Computed values

crystal	symmetry	case	functional	result	experiment
Ga5In5La2Ni	I-4m2	+0.8% (001) biaxial strain	GGA-PBE	unit-cell edge length a 4.648 Å; length of lattice vector c 28.96 Å; D_calc 6.683 g/cm3; mean NN distance 2.775 Å; minimum first-shell distance around Ni 2.636 Å; longest Ni–neighbour distance in the first coordination sphere 2.638 Å	-
IrPtSi2	Pmn21	-1% (001) biaxial strain	GGA-PBEsol	unit-cell edge length a 3.508 Å; cell length b 5.373 Å; length of lattice vector c 6.086 Å; D_calc 12.84 g/cm3; mean NN distance 2.400 Å; minimum first-shell distance around Pt 2.397 Å	-
CFe11LuTi	Imm2	-	GGA-PBE	unit-cell edge length a 4.766 Å; cell length b 8.525 Å; length of lattice vector c 8.470 Å	-
LaZn2	Imma	+1.6% biaxial strain in the (001) plane	r²SCAN	unit-cell edge length a 4.748 Å; cell length b 7.744 Å; length of lattice vector c 7.257 Å; D_calc 6.713 g/cm3; mean NN distance 2.769 Å; minimum first-shell distance around La 3.150 Å	LaZn2 (Imma): a = 4.677, b = 7.615, c = 7.749 Å (diffraction, on the paper's own axes)
ordered ScIn0.5Ga0.5O3	R3	+1.5% (0001) biaxial strain	r²SCAN	unit-cell edge length a 5.382 Å; length of lattice vector c 14.01 Å; D_calc 5.253 g/cm3; mean NN distance 2.044 Å; minimum first-shell distance around O 1.980 Å; longest O–neighbour distance in the first coordination sphere 2.302 Å	-
Li2Mn3O8Se	R-3m	-	PBE+U	unit-cell edge length a 6.023 Å; length of lattice vector c 15.03 Å	-
AgAl2CuSc4	P4/mmm	+2% (001) biaxial strain	LDA	unit-cell edge length a 4.758 Å; length of lattice vector c 6.480 Å; D_calc 4.587 g/cm3; mean NN distance 2.864 Å; minimum first-shell distance around Ag 2.907 Å; longest Ag–neighbour distance in the first coordination sphere 2.907 Å	-
GaNdNi2	Pnma	-	GGA-PBE	unit-cell edge length a 7.324 Å; cell length b 6.509 Å; length of lattice vector c 5.733 Å	-
PbSnO2	P21/m	-	rev-vdW-DF2	unit-cell edge length a 4.976 Å; cell length b 3.969 Å; length of lattice vector c 7.797 Å; D_calc 7.721 g/cm3; mean NN distance 2.229 Å; lattice angle β of the conventional cell 91.16 °	-
CrHf4N6Nb	P-3m1	uniaxially strained by -1.2% along [0001]	GGA-PBEsol	unit-cell edge length a 3.161 Å; length of lattice vector c 14.74 Å; D_calc 12.28 g/cm3; mean NN distance 2.180 Å; minimum first-shell distance around Nb 2.224 Å; longest Nb–neighbour distance in the first coordination sphere 2.224 Å	-
ordered Hf0.5Ti0.5S2	P2/m	under 4 GPa pressure	PBE+D3(BJ)	unit-cell edge length a 5.383 Å; cell length b 3.434 Å; length of lattice vector c 5.939 Å; D_calc 5.364 g/cm3; mean NN distance 2.427 Å; minimum first-shell distance around Ti 2.412 Å	-
BiSbTe3	R3m	-	PBE+D3(BJ)	unit-cell edge length a 4.330 Å; length of lattice vector c 30.00 Å; D_calc 7.298 g/cm3; mean NN distance 3.063 Å; minimum first-shell distance around Te 3.012 Å; longest Te–neighbour distance in the first coordination sphere 3.231 Å	-
Al9Ta2Ti	Fmmm	+0.5% (001) biaxial strain	GGA-PBEsol	unit-cell edge length a 5.433 Å; cell length b 8.575 Å; length of lattice vector c 16.19 Å; D_calc 5.746 g/cm3; mean NN distance 2.692 Å; minimum first-shell distance around Ti 2.671 Å	-
HfSi4TaTi2	Pmmm	under 16 GPa pressure	GGA-PBEsol	unit-cell edge length a 3.551 Å; cell length b 4.232 Å; length of lattice vector c 7.427 Å; D_calc 8.444 g/cm3; mean NN distance 2.540 Å	-
Al2LaLuO6	Imm2	-1.5% (100) biaxial strain	GGA-PBEsol	unit-cell edge length a 5.329 Å; cell length b 7.343 Å; length of lattice vector c 5.208 Å; D_calc 7.559 g/cm3; mean NN distance 1.956 Å; minimum first-shell distance around La 2.305 Å	-
Ga4PAsSb2	Cm	-	GGA-PBE	unit-cell edge length a 13.85 Å; cell length b 4.189 Å; length of lattice vector c 7.259 Å; D_calc 5.034 g/cm3; mean NN distance 2.491 Å; lattice angle β of the conventional cell 100.1 °	-
Cl8InTa	P2	-0.75% (010) biaxial strain	PBE+D3(BJ)	unit-cell edge length a 5.862 Å; cell length b 7.894 Å; length of lattice vector c 6.045 Å; D_calc 3.480 g/cm3; mean NN distance 2.343 Å; minimum first-shell distance around Ta 2.262 Å	-
AsGa3NP	P3m1	-	GGA-PBEsol	unit-cell edge length a 3.688 Å; length of lattice vector c 9.120 Å; D_calc 5.088 g/cm3; mean NN distance 2.170 Å	-
ordered Ta0.5Nb0.5N	C2	-	GGA-PBE	unit-cell edge length a 4.117 Å; cell length b 10.30 Å; length of lattice vector c 6.509 Å; D_calc 11.49 g/cm3; mean NN distance 2.218 Å; lattice angle β of the conventional cell 108.4 °	-
Bi3Eu3Y2	P63/mcm	-	PBE+U	unit-cell edge length a 9.509 Å; length of lattice vector c 6.847 Å	-
CoNi3Si8	P4/mmm	-	r²SCAN	unit-cell edge length a 3.796 Å; length of lattice vector c 10.61 Å; D_calc 4.990 g/cm3; mean NN distance 2.301 Å	-
Al6As5P	Pm	-4.5% (001) biaxial strain	r²SCAN	unit-cell edge length a 6.598 Å; cell length b 3.811 Å; length of lattice vector c 10.00 Å; D_calc 3.748 g/cm3; mean NN distance 2.370 Å; minimum first-shell distance around Al 2.330 Å	-
ordered Ga0.2Al0.8P	Cm	-1% (001) biaxial strain	GGA-PBEsol	unit-cell edge length a 12.69 Å; cell length b 3.826 Å; length of lattice vector c 9.478 Å; D_calc 2.739 g/cm3; mean NN distance 2.353 Å; minimum first-shell distance around Al 2.354 Å	-
BiScSeTe2	-	freestanding sheet, uniaxial strain εxx = +1.2%, x ∥ shortest lattice vector	GGA-PBEsol	unit-cell edge length a 4.131 Å; cell length b 7.172 Å; mean NN distance 2.870 Å; vertical height h between the lowest and highest atoms 7.011 Å; minimum first-shell distance around Te 2.873 Å; longest Te–neighbour distance in the first coordination sphere 2.961 Å	-